Simulation summary

Al<sub>4</sub>PAsSb<sub>2</sub> (Pm, no. 6), fixed Ga<sub>4</sub>PAsSb<sub>2</sub> cell
functional: HSE06+D3(BJ)
theoretical electronic band gap: 1.4 eV

SnSi<sub>2</sub>O<sub>6</sub> (C2, no. 5)
functional: GW (G0W0 from PBE)
theoretical electronic band gap: 5.9 eV

Ru<sub>2</sub>Cu<sub>5</sub>Al<sub>5</sub> (R3, no. 146), +2% biaxial strain parallel to (0001)
functional: GGA-PBE
DOS near E<sub>F</sub> (about ±0.4 eV): 0.449 states/eV per atom
E<sub>strained</sub> − E<sub>unstrained</sub>: 7.072 meV per atom
average in-plane stress (σ<sub>xx</sub> + σ<sub>yy</sub>)/2 (tensile > 0): 4.042 GPa

Ru<sub>2</sub>P (Fm-3m, no. 225)
functional: optB86b-vdW
average volume per atom: 14 Å3/atom
experiment: Ru2P (Pnma): volume = 13.09 Å³/atom (diffraction)

Li<sub>2</sub>ZnTiH<sub>8</sub> (P-1, no. 2)
functional: GGA-PBEsol
a-axis length: 5.303 angstrom
lattice parameter b: 5.722 angstrom
c-axis lattice parameter: 7.240 angstrom
ρ<sub>calc</sub>: 2.287 g/cm³
nearest-neighbor distance averaged over all atoms: 1.751 angstrom
shortest H–X distance (X in the first shell): 1.579 angstrom

epsilon-Fe
functional: PET-OMat-S (machine-learned potential)
Voigt–Reuss–Hill shear modulus: 130.1 GPa
Hill-averaged Young's modulus: 322.3 GPa
c<sub>11</sub>: 406.7 GPa
c<sub>12</sub>: 116.3 GPa
c<sub>13</sub>: 101.9 GPa
c<sub>33</sub>: 398.8 GPa
experiment: Fe (Im-3m): Young's modulus = 211.9 GPa (single crystal, resonant ultrasound at room temperature); Fe (α, Im-3m): shear modulus = 81.4 GPa

Hf<sub>6</sub>TaNbC<sub>8</sub> (C2/m, no. 12)
functional: r2SCAN meta-GGA
a-axis length: 21.30 angstrom
lattice parameter b: 3.245 angstrom
c-axis lattice parameter: 5.619 angstrom
ρ<sub>calc</sub>: 12.37 g/cm³
nearest-neighbor distance averaged over all atoms: 2.282 angstrom
interaxial angle β in the conventional cell: 95.05 deg

Sr<sub>2</sub>Mn<sub>2</sub>ZnSb<sub>3</sub> (I4mm, no. 107)
functional: SevenNet-0 (machine-learned potential)
heat of formation: -0.3 eV/atom

Sn4Ge9Si3 (P3m1)
functional: GGA-PBE
remark: doubtful: it includes the strain energy of another functional's geometry
heat of formation: 0.1 eV/atom

dhcp Al, pressurized to 1.5 GPa
functional: MEAM (force field)
min. optical phonon freq. at Γ (imag. as negative): 95.68 cm^-1

Mn<sub>3</sub>Sn (P6<sub>3</sub>/mmc, no. 194), +1.6% biaxial strain parallel to (0001)
functional: GGA-PBEsol
lattice strain perpendicular to the (0001) planes: -0.900 %

W4SeS7 (Cm), -2% biaxial strain in the (100) plane
functional: r²SCAN+rVV10
remark: doubtful
conduction-band effective mass: 0.47 m_e

SnWO<sub>5</sub> (Pm, no. 6)
functional: GGA-PBEsol
heat of formation: -1.9 eV/atom

Li3Ge (Fm-3m), on the lattice of In3Ge
functional: PW91
remark: doubtful
DOS near E<sub>F</sub> (about ±0.2 eV): 0.518 states/eV per atom

TiNiGeSi (Pm, no. 6), under uniaxial strain of +3% in the [100] direction
functional: TPSS
DOS near E<sub>F</sub> (about ±0.2 eV): 0.565 states/eV per atom

AlB<sub>3</sub>N<sub>4</sub> (P3m1, no. 156), +2% biaxial strain in (11-20), no Poisson relaxation
functional: r²SCAN+D4
conduction-band effective mass: 0.78 m_e